Simulation summary

| Crystal | Symmetry | Method | Result | experiment |
|---|---|---|---|---|
| NaVF3 | R-3c, rhombohedral | r2SCAN+U+rVV10 fit to orders, mean field | mean-field Néel temperature by the fit to orders 36 K | - |
| sodium metaborate | R-3c, rhombohedral | HSE06 hybrid DFT | computed least direct gap 6.04 eV | - |
| Li2V5F12 | C2/m, monoclinic | r2SCAN+rVV10 | volume 11.6 Å³ per atom | - |
| TiNbN3 | R-3, rhombohedral | DD-r2SCANH with spin-orbit coupling | excess of the least direct gap over the band gap by DD-r2SCANH 0.08 eV | - |
| BiMnTaO6 | P-31c, trigonal | derived from a Pourbaix diagram (r2SCAN+U, with tabulated energies of ions and oxides) | largest driving force per Mn atom to decompose in water at pH 0 from 1.23 to 1.8 V 0.95 eV | - |
| Os2Al3 | I4/mmm, tetragonal | r2SCAN meta-GGA | bulk modulus 220 GPa | - |
| MnCrO3 | P-1 | r2SCAN+rVV10 | energy of formation -2.29 eV per atom | - |
| Au2Sc3F15 | P-1 | r2SCAN+rVV10 | density 3.79 g/cm³; energy above competing phases 49 meV/atom; cohesive energy 4.66 eV/atom | - |
| chalcopyrite copper gallium diselenide | I-42d, tetragonal | DFT (PBEsol) | volume 21.5 Å³ per atom | volume 21.76 Å³/atom (293 K, diffraction) |
| RbNa2BP2 | I4/mmm, tetragonal | G₀W₀@r2SCAN | computed excess of the least direct gap over the band gap by G0W0, before the exciton 0.00 eV | - |
| Co3VSe4 | P-43m, cubic | r2SCAN meta-GGA | density 5.21 g/cm³; energy above competing phases 113 meV/atom; cohesive energy 4.01 eV/atom; states at Fermi level 0.36 per eV per atom | - |
| tungsten trioxide | P6_3, hexagonal | HSE06 hybrid DFT | computed least direct gap 3.81 eV | WO3 (P21/c): smallest direct gap 3.5 eV (direct optical gap, photoelectrochemical) |
| CaNiIr | Imma, orthorhombic | r2SCAN meta-GGA | volume 16.4 Å³ per atom | - |
| sodium tellurite | P2_1, monoclinic | r2SCAN meta-GGA | net moment 0.00 μB per atom | - |
| Co2Fe3VO8 | C2/m, monoclinic | r2SCAN+U | energy of formation -1.75 eV per atom | - |
| LiIr2Al | Fm-3m, cubic | DFT (PBE) | density 13.37 g/cm³; energy above competing phases 57 meV/atom; cohesive energy 5.46 eV/atom; states at Fermi level 0.74 per eV per atom | - |